Simulation summary

| formula | symmetry | system | theory | remark | result | measured |
|---|---|---|---|---|---|---|
| AlVSi2S2 | P4mm | - | PBE | - | formation enthalpy -0.29 eV per atom | - |
| gallium(II) sulfide | - | two-dimensional crystal, +2.4% biaxial strain in its plane | PBE | - | frequency of the lowest Γ-point optical mode (negative values denote imaginary frequencies) 68.13 cm⁻¹ | - |
| SnSSe | P3m1, No. 156 | P3m1 order with 10% unlike pairs | PET-OMat-S+D3(BJ) (machine-learned potential) | - | average volume per atom 24.1 Å³ per atom | - |
| Hg7S5Se2 | R3m, No. 160 | - | PBEsol | - | mass per unit volume 7.713 g cm⁻³; mean nearest-neighbor separation 2.569 angstrom; lattice parameter a 4.213 angstrom; unit-cell edge length c 72.38 angstrom; average nearest-neighbor distance at the 4-coordinate Hg site 2.583 angstrom | - |
| GeSi2 | Imm2 | at 0.5 GPa | GFN1-xTB (tight binding) | - | frequency of the lowest Γ-point optical mode (negative values denote imaginary frequencies) 85.35 cm⁻¹ | - |
| sphalerite zinc(II) selenide | - | - | r2SCAN | - | calculated band gap 1.90 eV | band gap = 2.82 eV (zincblende, 0 K) |
| niobium bismuth chloride NbBiCl | R3m, No. 160 | - | PBE+D3(BJ) | - | formation enthalpy -0.46 eV per atom | - |
| ScAsSe2Te | - | sheet | PW91 | - | calculated direct band gap 0.300 eV | - |
| vanadium iridium silicide VIrSi | F-43m, No. 216 | - | rSCAN | - | calculated direct band gap 1.235 eV | - |
| CuGe2Pb3O6 | P4mm, No. 99 | - | rev-vdW-DF2 | - | magnetic moment 0.01 μB per atom | - |
| Bi3SbS3Te3 | - | sheet, +2% biaxial strain in its plane | HSE06@PBE | - | calculated band gap 1.11 eV | - |
| Al4TeSeS2 | P3m1, No. 156 | at 3 GPa | r2SCAN+D3(BJ) | - | hole conductivity effective mass (directional harmonic mean) 0.306 m₀ | - |
| strontium hafnium fluoride Sr3HfF10 | Pmmm, No. 47 | - | PBE | without LO-TO splitting | highest phonon wavenumber at q = 0 (without LO–TO splitting) 514 cm⁻¹ | - |
| wurtzite AlAs | P63mc | on the lattice of GaAs | PBE | without LO-TO splitting | highest phonon wavenumber at q = 0 (without LO–TO splitting) 345 cm⁻¹ | unstrained AlAs (zinc blende, F-43m): highest zone-centre phonon = 363 cm⁻¹ (Raman) |
| tetragonal SiS2 | I-42d | - | PBEsol | - | average volume per atom 21.7 Å³ per atom | volume = 21.34 Å³/atom (diffraction) |
| platinum palladium silicide PtPdSi2 | P2_1/m, No. 11 | - | PET-OMat-S (machine-learned potential) | - | shear modulus (VRH average) 64.71 GPa; isotropic Young's modulus in the Voigt–Reuss–Hill (VRH) scheme 170.7 GPa | - |